[SevenNet-0 (machine-learned potential)] rhombohedral LiSmS2 (space group R-3m, #166), [0001], [11-20] shear strain component = +2.25% (remark: without LO-TO splitting): highest phonon wavenumber at q = 0 (without LO–TO splitting) = 269 cm-1
[DFT (PBEsol)] monoclinic InHgBi2As2 (space group Pm, #6) (remark: without LO-TO splitting): highest phonon wavenumber at q = 0 (without LO–TO splitting) = 151 cm-1
[DFT (PBEsol)] AgRhPbS4 (space group Imma) (remark: without LO-TO splitting): highest phonon wavenumber at q = 0 (without LO–TO splitting) = 356 cm-1
[PET-OMat-S (machine-learned potential)] hexagonal PdInBi (space group P63mc, #186) (remark: without LO-TO splitting): highest phonon wavenumber at q = 0 (without LO–TO splitting) = 146 cm-1
[rVV10] CdGa2HfO6 (space group P-3m1) (remark: without LO-TO splitting): highest phonon wavenumber at q = 0 (without LO–TO splitting) = 740 cm-1
[DFT (PBEsol)] orthorhombic Sr2Cu2Ag (space group Immm, #71) (remark: without LO-TO splitting): highest phonon wavenumber at q = 0 (without LO–TO splitting) = 160 cm-1
[MACE-MPA-0 (machine-learned potential)] tetragonal W2Pt (space group I4/mcm, #140) (remark: without LO-TO splitting): highest phonon wavenumber at q = 0 (without LO–TO splitting) = 220 cm-1
[r2SCAN meta-GGA] YVO4 (space group I41/amd) (remark: without LO-TO splitting): highest phonon wavenumber at q = 0 (without LO–TO splitting) = 914 cm-1 [lab value: highest zone-centre phonon = 891.1 cm⁻¹ (Raman)]
[DFT (PBEsol)] PbGe8Si3 (space group P3m1) (remark: without LO-TO splitting): highest phonon wavenumber at q = 0 (without LO–TO splitting) = 378 cm-1
[PET-MAD-S 1.6 (machine-learned potential)] orthorhombic Ga2InAsSb2 (space group Imm2, #44), uniaxial strain ε = +3% along [001] (remark: without LO-TO splitting): highest phonon wavenumber at q = 0 (without LO–TO splitting) = 229 cm-1
[r2SCAN meta-GGA] tetragonal MgZnSn2As4 (space group I-4, #82), +2% (100) biaxial strain, out-of-plane dimension fixed (remark: without LO-TO splitting): highest phonon wavenumber at q = 0 (without LO–TO splitting) = 287 cm-1
[DFT (PBEsol)] tetragonal CaSnS2 (space group P4/nmm, #129) (remark: without LO-TO splitting): highest phonon wavenumber at q = 0 (without LO–TO splitting) = 256 cm-1